First-principles data

Calculations on Re2P (Pnma) with rev-vdW-DF2 yield a bulk modulus K of 305 GPa. Experiment gives it a bulk modulus of 304 GPa (powder).
Calculations on β-LiGaO2 with r2SCANh yield a bulk modulus K of 97 GPa.
With PBE0, we obtain for scheelite-type NaIO4 an a of 5.374 Å and a c lattice constant of 11.960 Å. In the lab, it shows a = 5.331, c = 11.954 Å (tetragonal).
Calculations on CsCl-type TiFe with DFT-LDA yield a local spin moment on Ti of 0.00 Bohr magnetons and a local spin moment on Fe of 0.00 Bohr magnetons.